orthorhombic In2Al3P5 (space group Imm2), on the lattice of In2Al3As5 by HISS → calculated electronic band gap 2.5 eV
NaAlHfPbO6 (space group R3) by HISS+SOC → calculated electronic band gap 4.5 eV
trigonal Sb2GaN2As (space group P3m1), on the lattice of In2GaN2As by SCAN → calculated electronic band gap 0.0 eV
rhombohedral TlS3Cl (space group R3m) by B3PW91 → calculated electronic band gap 3.2 eV
monoclinic SnBr2I2 (space group C2/c) by rVV10 → calculated electronic band gap 1.5 eV
NbWGeC3 (space group P3m1) by WC → calculated electronic band gap 0.0 eV
monoclinic GaAl3N2P2 (space group Pm), +4.5% uniaxial strain along [001], other dimensions held by HSE06 → calculated electronic band gap 1.2 eV
tetragonal CaPd2P2 (space group P4/mmm) by HSE03+SOC → calculated electronic band gap 0.0 eV [lab value: CaPd2P2 (ThCr2Si2 type, I4/mmm): band gap = 0 eV (a metal, no gap)]
AgSc4Zr (space group P4/mmm), on the lattice of MgSc4Zr by HSE06 → calculated electronic band gap 0.0 eV
tetragonal MgAlGaSnAs4 (space group I-4), at 3 GPa by HISS → calculated electronic band gap 2.3 eV
trigonal Cd3Hg2Zn3S8 (space group P3m1), -3% biaxial strain in the (0001) plane, other dimensions held by r2SCAN+D4 → calculated electronic band gap 1.0 eV
monoclinic Nb3SeTe8 (space group C2/m), +1.12% shear strain between [100] and [010] by HSE06+D3(BJ) → calculated electronic band gap 0.0 eV
monoclinic AuGa (space group P21/m), on the lattice of AuSn by HSE06 → calculated electronic band gap 0.0 eV [lab value: unstrained AuGa (B31): band gap = 0 eV (a metal, no gap)]
tetragonal Ga4BSb5 (space group I-4m2) by HSE06 → calculated electronic band gap 0.5 eV
orthorhombic V5Ni (space group Cmmm), on the lattice of V5Pt by HSE06 → calculated electronic band gap 0.0 eV
tetragonal LiCu2PSe4 (space group I-42m) by vdW-DF-cx → calculated electronic band gap 0.6 eV
monoclinic Ge5SSeTe3 (space group Cm), -2% biaxial strain in the (001) plane by HISS+SOC → calculated electronic band gap 0.7 eV
tetragonal LiHg2TlSe4 (space group I-42m) by HISS → calculated electronic band gap 1.2 eV
LaLu4AgS8 (space group R3m) by LAK → calculated electronic band gap 2.5 eV
tetragonal NiAlCu2 (space group I-4m2) by WC → calculated electronic band gap 0.0 eV
ZrTiNb2Si2 (space group P4mm) by r2SCAN → calculated electronic band gap 0.0 eV
hexagonal AgCuAl2O4 (space group P-6m2), -1.2% biaxial strain in the (0001) plane by HSE06 → calculated electronic band gap 2.5 eV
Al2Si (space group P4/nmm) by r2SCAN → calculated electronic band gap 0.0 eV
tetragonal LiTlS2 (space group P-4m2) by HSE06 → calculated electronic band gap 1.8 eV
monoclinic MnGe2I6 (space group C2/m), on the lattice of MgGe2I6 by HSE06 → calculated electronic band gap 2.9 eV
TaNi2Sn (space group Fm-3m) by HSE06 → calculated electronic band gap 0.0 eV
rhombohedral Pb5S2Se2Te (space group R3m) by HISS → calculated electronic band gap 0.9 eV
NaBiS2 (space group R-3m), on the lattice of NaBiSe2 by BLYP → calculated electronic band gap 1.2 eV [lab value: NaBiS2 (alloy, Fm-3m): band gap = 1.4 eV (nanostructure, optical absorption)]
hexagonal ScTa3 (space group P63/mmc) by r2SCAN+SOC → calculated electronic band gap 0.0 eV
monoclinic Mg2CdHgTe4 (space group Pm) by r2SCAN0 → calculated electronic band gap 2.3 eV
SnSi2Ge4C (space group Pm) by r2SCAN+SOC → calculated electronic band gap 0.0 eV
tetragonal MgScNO (space group P4/mmm), at 12 GPa by HSE06 → calculated electronic band gap 1.9 eV